First-principles data

compound  symmetry  case  theory  remark  calculated band gap [eV]  lab value
CdInAsS  No. 160  -  HSE06+D3  -  1.0  -
TbBiO3  No. 148  -  HSE06  4f levels left out  4.1  -
thallium arsenic selenide (Tl3AsSe3)  No. 160  -  HSE06  -  1.3  band gap = 1.3 eV
HgSeS  No. 198  -  HSE06  -  0.4  -
Mg3Al4C4S  R-3m  -  HSE06  -  2.5  -
ordered CdSe0.5S0.5  No. 33  -  HSE06  -  1.9  -
SbICl2  No. 14  -  HSE06+D3  -  3.6  -
MgZrSe2  No. 194  -  HSE06  -  0.7  -
Th2Hf2P2O5  No. 139  -  HSE06  -  0.6  -
Tl2InSbSe4  R-3m  -  r2SCAN  -  0.3  -
WTeSe  Pnma  no spin  HSE06+D3  -  0.0  -
ScAsS3  No. 36  -  HSE06  -  1.6  -
LuGG garnet  -  -  HSE06  -  5.2  optical gap = 5.53 eV (295 K, absorption onset)
PtSi2P2  No. 15  -  HSE06  -  0.0  -
TmHO  No. 216  -  HSE06  4f levels left out  5.1  -
calcium dicarbide (CaC2)  No. 205  -  HSE06  -  4.6  -
PbGeTeSe  No. 31  -  HSE06  -  0.9  -
Rb2Si4O9  P21/m  -  r2SCAN  -  4.8  -
Ba2BiNbO6  No. 12  spin polarization neglected  HSE06  -  3.1  Ba2BiNbO6 (double perovskite, R-3): band gap = 2.8 eV (film, 300 K, UV-vis-NIR absorption)
ordered BaZr0.75Ti0.25O3  No. 123  -  HSE06  -  3.3  -
SnSbP  No. 55  -  HSE06  -  0.9  -
BaCaSbI  No. 160  -  rev-vdW-DF2  -  1.0  -
ilmenite-type zinc metasilicate  -  -  G0W0 with spin-orbit coupling  -  6.9  -
antifluorite dicalcium silicide  -  -  r2SCAN  -  0.8  Ca2Si (Pnma): band gap = 0.9 eV (298 K)
BeZn2SiAsPSe2  No. 25  -  r2SCAN  -  0.9  -
BaAs  No. 189  -  HSE06  -  1.0  -
BaAlSi  No. 129  spin polarization neglected  rev-vdW-DF2  -  0.0  -
Li16Cu5Ge5Te3  No. 160  -  r2SCAN  -  0.0  -
alpha-tin(II) tungstate  -  -  HSE06  -  2.4  band gap = 1.7 eV (α, orthorhombic)
YTa3O6  No. 193  -  HSE06  -  2.2  -
ZnGa2GeN4  Pmc21  -  DD-r2SCANH with spin-orbit coupling  -  3.6  ZnGa2GeN4 (alloy, P63mc): band gap = 3.02 eV
BiB3O6  P21  -  HSE06  -  5.5  BiB3O6 (C2): band gap = 4.55 eV (single crystal)